DFT results

1. CrIr2Zn in P4/mmm: r2SCAN maximum atomic magnetic moment μ_max 2.37 Bohr magnetons, μ0M 0.00 T, abs(P(EF)) 0.00 %, energy change from FM to the most stable non-FM ordering -181 meV per magnetic atom
2. Ti8FeRh3 in P4/mmm: r2SCAN (remark: the magnetic order is undecided) maximum atomic magnetic moment μ_max 0.89 Bohr magnetons, μ0M 0.01 T, abs(P(EF)) 6 %, energy change from FM to the most stable non-FM ordering 0.0 meV per magnetic atom
3. Ti2Ni3Be in P63/mmc: r2SCAN maximum atomic magnetic moment μ_max 0.51 Bohr magnetons, μ0M 0.27 T, abs(P(EF)) 27 %, energy change from FM to the most stable non-FM ordering 17 meV per magnetic atom
4. La2MgMoO6 in P-1: r2SCAN maximum atomic magnetic moment μ_max 0.99 Bohr magnetons, μ0M 0.00 T, energy change from FM to the most stable non-FM ordering -9 meV per magnetic atom
5. B20 CrSi: r2SCANh (remark: the magnetic order is undecided) maximum atomic magnetic moment μ_max 2.76 Bohr magnetons, μ0M 0.25 T, energy change from FM to the most stable non-FM ordering -31 meV per magnetic atom
6. CuTi4V7O28 in P1: r2SCAN (remark: the magnetic order is undecided) maximum atomic magnetic moment μ_max 1.00 Bohr magnetons, μ0M 0.07 T, energy change from FM to the most stable non-FM ordering 0.0 meV per magnetic atom
7. NiTaO4 in I41md: r2SCAN+U maximum atomic magnetic moment μ_max 1.17 Bohr magnetons, μ0M 0.18 T, energy change from FM to the most stable non-FM ordering 38 meV per magnetic atom
8. Co15B16Sb in Cm: r2SCAN maximum atomic magnetic moment μ_max 0.38 Bohr magnetons, μ0M 0.00 T, abs(P(EF)) 0.00 %
9. ScNbFe4 in F-43m: r2SCAN maximum atomic magnetic moment μ_max 2.48 Bohr magnetons, μ0M 0.99 T, abs(P(EF)) 18 %; vs expt.: Sc0.5Nb0.5Fe2 (alloy, P63/mmc): saturation moment per atom = 0.1433 μB (4 K, magnetometry)
10. WMo2O8 in Cmmm: r2SCAN+rVV10 (remark: the magnetic order is undecided) maximum atomic magnetic moment μ_max 0.12 Bohr magnetons, μ0M 0.05 T, abs(P(EF)) 21 %, energy change from FM to the most stable non-FM ordering 3 meV per magnetic atom
11. PdPt7 in Fm-3m: r2SCAN (remark: the magnetic order is undecided) maximum atomic magnetic moment μ_max 0.23 Bohr magnetons, μ0M 0.15 T, energy change from FM to the most stable non-FM ordering 0.0 meV per magnetic atom
12. Fe5Al4 in I4/mmm: r2SCAN maximum atomic magnetic moment μ_max 2.82 Bohr magnetons, μ0M 1.25 T, abs(P(EF)) 40 %, energy change from FM to the most stable non-FM ordering 119 meV per magnetic atom
13. Ag16Hg8FeSn7Se8S24 in Cm: r2SCAN+rVV10 (remark: the magnetic order is undecided) maximum atomic magnetic moment μ_max 3.43 Bohr magnetons, μ0M 0.03 T, abs(P(EF)) 77 %, energy change from FM to the most stable non-FM ordering 1 meV per magnetic atom
14. Li4Mn3Cl10 in C2/m: r2SCAN+U+rVV10 (remark: the magnetic order is undecided) maximum atomic magnetic moment μ_max 4.48 Bohr magnetons, μ0M 0.17 T, energy change from FM to the most stable non-FM ordering -1 meV per magnetic atom
15. TiNiRh2 in P4/mmm: r2SCAN (remark: the magnetic order is undecided) maximum atomic magnetic moment μ_max 0.28 Bohr magnetons, μ0M 0.00 T, abs(P(EF)) 0.00 %, energy change from FM to the most stable non-FM ordering -1 meV per magnetic atom
16. β-MnO2 in P42/mnm: B3LYP maximum atomic magnetic moment μ_max 2.49 Bohr magnetons, μ0M 0.00 T, energy change from FM to the most stable non-FM ordering -38.5 meV per magnetic atom; vs expt.: ordered moment = 2.34 μB (for Mn)
17. CuNi9O10 in P-1: r2SCAN maximum atomic magnetic moment μ_max 1.57 Bohr magnetons, μ0M 0.06 T, energy change from FM to the most stable non-FM ordering -130 meV per magnetic atom
18. Ca16Mg7ReBi16 in P1: r2SCAN+rVV10 maximum atomic magnetic moment μ_max 2.73 Bohr magnetons, μ0M 0.00 T, energy change from FM to the most stable non-FM ordering -10 meV per magnetic atom
19. Ca4MnF10 in R-3m: r2SCAN+U maximum atomic magnetic moment μ_max 4.36 Bohr magnetons, μ0M 0.00 T, energy change from FM to the most stable non-FM ordering -4 meV per magnetic atom
20. SrV4O10 in P-1: r2SCAN+rVV10 (remark: the magnetic order is undecided) maximum atomic magnetic moment μ_max 0.54 Bohr magnetons, μ0M 0.12 T, energy change from FM to the most stable non-FM ordering 0.0 meV per magnetic atom
21. InVO2 in C2/m: r2SCAN (remark: the magnetic order is undecided) maximum atomic magnetic moment μ_max 1.40 Bohr magnetons, μ0M 0.40 T, abs(P(EF)) 74 %, energy change from FM to the most stable non-FM ordering 1 meV per magnetic atom
22. Cu5O2(AsO4)2 in P-1: r2SCAN+U maximum atomic magnetic moment μ_max 0.70 Bohr magnetons, μ0M 0.00 T, energy change from FM to the most stable non-FM ordering -12 meV per magnetic atom
23. Ce4GeTe3 in I4/mmm: r2SCAN+rVV10 maximum atomic magnetic moment μ_max 1.10 Bohr magnetons, μ0M 0.01 T, abs(P(EF)) 4 %, energy change from FM to the most stable non-FM ordering -8 meV per magnetic atom
24. HoFeO3 perovskite: HSE06 (remark: 4f moments left out) maximum atomic magnetic moment μ_max 3.98 Bohr magnetons, μ0M 0.00 T, energy change from FM to the most stable non-FM ordering -188 meV per magnetic atom; vs expt.: ordered moment = 7.5 μB (for Ho, 1.25 K, neutron powder diffraction), saturation magnetisation = 0.00917 T (orthoferrite, weak net moment of canted antiferromagnet)
25. CoSn in P6/mmm: r2SCAN maximum atomic magnetic moment μ_max 1.11 Bohr magnetons, μ0M 0.00 T, abs(P(EF)) 0.00 %, energy change from FM to the most stable non-FM ordering -26.6 meV per magnetic atom
26. Mg2NiO3 in C2/m: r2SCAN+U+rVV10 maximum atomic magnetic moment μ_max 1.69 Bohr magnetons, μ0M 0.00 T, energy change from FM to the most stable non-FM ordering -2 meV per magnetic atom
27. BeHfTe in P4/nmm: r2SCAN maximum atomic magnetic moment μ_max 0.31 Bohr magnetons, μ0M 0.00 T, abs(P(EF)) 0.00 %, energy change from FM to the most stable non-FM ordering -5 meV per magnetic atom
28. Ni6MnO8 in Cmmm: r2SCAN+U maximum atomic magnetic moment μ_max 2.71 Bohr magnetons, μ0M 0.24 T, energy change from FM to the most stable non-FM ordering -76 meV per magnetic atom
29. Ca3Zr4V(AsO4)8 in Fmm2: B3LYP (remark: the magnetic order is undecided) maximum atomic magnetic moment μ_max 2.31 Bohr magnetons, μ0M 0.06 T
30. Sc6As2S in C2/m: r2SCAN (remark: the magnetic order is undecided) maximum atomic magnetic moment μ_max 0.25 Bohr magnetons, μ0M 0.00 T, abs(P(EF)) 0.00 %, energy change from FM to the most stable non-FM ordering -4 meV per magnetic atom
31. EuMgPd in Pnma: BEEF-vdW (remark: the magnetic order is undecided) maximum atomic magnetic moment μ_max 6.84 Bohr magnetons, μ0M 1.12 T, abs(P(EF)) 35 %, energy change from FM to the most stable non-FM ordering -1 meV per magnetic atom
32. Li2MnSnO4 in I-4m2: r2SCAN maximum atomic magnetic moment μ_max 4.11 Bohr magnetons, μ0M 0.00 T, energy change from FM to the most stable non-FM ordering -59 meV per magnetic atom